We ran GGA-PBEsol on GeSiO4 (C2/m, #12) (at 1.5 GPa) and found that its hole effective mass (harmonic mean over directions) is 1.253 m₀.
When a 2D sheet of GeSe (+1.5% biaxial strain in its plane) is calculated with GGA-PBE, the E_vac − E_CBM is 3.7 eV.
When ZnSnN2 (R3m, #160) is calculated with PBE+D3(BJ), the average volume per atom is 14 Å3/atom.
When HfTiO4 (Pmmm) (+1.5% uniaxial strain along [010]) is calculated with r2SCAN meta-GGA, the hole effective mass (harmonic mean over directions) is 2.305 m₀, the elastic strain energy is 3.153 meV atom⁻¹ and the uniaxial normal stress (compression negative) is 6.120 GPa.
We ran DFT-LDA on ZnO (F-43m, #216) and found that its average volume per atom is 11 Å3/atom. Measurements on ZnO (P63mc) find a volume of 11.90 Å³/atom (293 K, diffraction).
When Be (P63/mmc) is calculated with GGA-PBE, the N(E) within ~0.2 eV of EF is 0.058 states/eV per atom.
When NbRh (Pmma) (+1% uniaxial strain along [010]) is calculated with r2SCAN meta-GGA, the calculated VBM–CBM gap is 0.0 eV. When unstrained NbRh (B19, Pmma) is measured, the band gap is 0 eV (a metal, no gap).
When RbBiO2 (R-3m, #166) is calculated with GGA-PBEsol (remark: doubtful: it includes the strain energy of another functional's geometry), the formation energy per atom is -1.3 eV per atom.
When Co2Pd (P-3m1) is calculated with SCAN, the N(E) within ~0.2 eV of EF is 0.802 states/eV per atom, the average Fermi velocity is 3.895 10⁵ m/s, the spin polarization near the Fermi level is -65.09 % and the maximum local spin moment is 1.966 μB.
We ran MACE-MPA-0 (machine-learned potential) on RuPtNiSi6 (P3m1, #156) and found that its formation energy per atom is -0.4 eV per atom.
We ran DFT-LDA on ZrTiSi2 (Pmc21, #26) (+2% uniaxial strain along [100], other dimensions held) and found that its N(E) within ~0.2 eV of EF is 0.288 states/eV per atom, its elastic strain energy is 4.977 meV atom⁻¹ and its uniaxial normal stress (compression negative) is 5.209 GPa.
When CdGeNBi (P3m1, #156) is calculated with GGA-PBEsol, the average volume per atom is 24 Å3/atom.
We ran MACE-MPA-0 (machine-learned potential) on MnPdPtCo (P4mm) (remark: doubtful: it relaxed to a cell whose proportions differ from the given one's by over 8%) and found that its VRH shear modulus G is 60.20 GPa, its Hill Young's modulus EH is 159.7 GPa, its elastic stiffness coefficient c11 is 262.0 GPa, its elastic stiffness coefficient c12 is 74.64 GPa, its elastic stiffness coefficient c13 is 135.9 GPa and its elastic stiffness coefficient c33 is 171.0 GPa.
When rutile (TiO2) is calculated with WC (remark: doubtful: it includes the strain energy of another functional's geometry), the energy relative to anatase is 11.43 meV atom⁻¹.
When AgInSe2 (R-3m) is calculated with r2SCAN meta-GGA, the N(E) within ~0.2 eV of EF is 0.207 states/eV per atom and the average Fermi velocity is 4.148 10⁵ m/s.
We ran GGA-PBE on Cu2InGaO4 (P-3m1) (-2.4% biaxial strain in the (0001) plane) and found that its elastic strain energy is 9.832 meV atom⁻¹ and its average in-plane normal stress (+ tensile, − compressive) is -5.142 GPa.
When Na2BiNbO6 (R3, #146) is calculated with SevenNet-l3i5+D3(BJ) (machine-learned potential), the formation energy per atom is -1.8 eV per atom.
When Pd4Au3Ag2In3 (P-3m1, #164) (at 9 GPa) is calculated with GGA-PBEsol, the average volume per atom is 16 Å3/atom.
We ran GGA-PBEsol on Li5NCl2 (R-3m, #166) (remark: without LO-TO splitting) and found that its highest phonon wavenumber at q = 0 (without LO–TO splitting) is 658 1/cm.
When low cristobalite (SiO2) is calculated with GGA-PBEsol, the lowest zone-center optical phonon frequency (negative if imaginary) is 45.37 1/cm and the mean electronic dielectric constant ε∞ is 2.254. As measured, it has an electronic permittivity of 2.21 (in the basal plane).
When CuMnO2 (P-1) is calculated with PET-OMat-S (machine-learned potential), the average volume per atom is 12 Å3/atom. Experiment gives CuMnO2 (C2/m) a volume of 11.38 Å³/atom (diffraction).
We ran EAM (force field) on Fe6PtPd (P4/mmm, #123) (+3.6% shear strain between [100] and [001]) and found that its elastic strain energy is 4.129 meV atom⁻¹ and its stress in shear is 3.000 GPa.
When TiCo2Ni (P4/mmm, #123) (+1.6% biaxial strain in the (100) plane, other dimensions held) is calculated with GGA-PBEsol, the mean NN distance is 2.526 angstrom, the shortest bond length from Co to its first coordination sphere is 2.526 angstrom and the longest Co–neighbour distance in the first coordination sphere is 2.546 angstrom.
When GaInAsSb (P3m1, #156) is calculated with PBEsol+D3(BJ), the calculated VBM–CBM gap is 0.0 eV.
We ran PBE+D3 on CdZn2S3 (R3, #146) (+2% biaxial strain in the (0001) plane) and found that its calculated VBM–CBM gap is 1.5 eV.
We ran GW (G₀W₀@PBE) on rock-salt NaBr and found that its calculated lowest direct bandgap is 6.784 eV. Measurements on it find a band gap of 7.7 eV (single crystal).
When SnPt2S6 (P-31m, #162) (+2% biaxial strain in the (0001) plane) is calculated with rev-vdW-DF2, the hole effective mass (harmonic mean over directions) is 0.586 m₀, the elastic strain energy is 9.042 meV atom⁻¹ and the average in-plane normal stress (+ tensile, − compressive) is 3.421 GPa.
When Pb2ZnSTe2 (P3m1) is calculated with GGA-PBE (remark: doubtful), the mean electronic dielectric constant ε∞ is 8.849 and the static refractive index n(0) averaged over directions is 2.975.
When W2SeTe3 (P-6m2, #187) (P3m1 order with 0% unlike pairs) is calculated with r2SCAN meta-GGA (remark: doubtful: the gap is so narrow that the bands may be inverted), the effective mass of electrons is 0.47 m₀.
When TiS2 (P-3m1, #164) (+1.5% biaxial strain in the (0001) plane, other dimensions held) is calculated with PBE+D3(BJ), the lowest zone-center optical phonon frequency (negative if imaginary) is 147.6 1/cm.
We ran GGA-PBEsol on cubic WO3 (-1% biaxial strain in the (001) plane) and found that its average volume per atom is 13 Å3/atom. Measurements on unstrained WO3 (P21/c) find a volume of 13.22 Å³/atom (diffraction).
When Ta4SnSe10 (R3m, #160) is calculated with DFT-LDA, the N(E) within ~0.4 eV of EF is 0.639 states/eV per atom.